Computed values

Y2FeS5 in I4/mmm; r2SCAN+rVV10; calculated band gap 0.00 eV
Sr3NiO5 in #139; r2SCAN+U; calculated band gap 0.40 eV
NaCaYTe3 in #156; HSE; calculated band gap 1.61 eV
Ag2GaBO4 in P42/mcm; r²SCAN; calculated band gap 1.47 eV
Cs4RbAu5 in #87; HSE; calculated band gap 2.52 eV
wurtzite ZnTe in P63mc; DD-RSH-CAM with spin-orbit coupling; calculated band gap 2.53 eV [measured: ZnTe (P63mc): band gap = 2.3 eV (nanostructure, micro-photoluminescence of single nanowires at room temperature)]
MgZnS2 in Pca21; r2SCANh; calculated band gap 4.08 eV
Mg2Ta2O5 in P-1; r²SCAN; calculated band gap 0.41 eV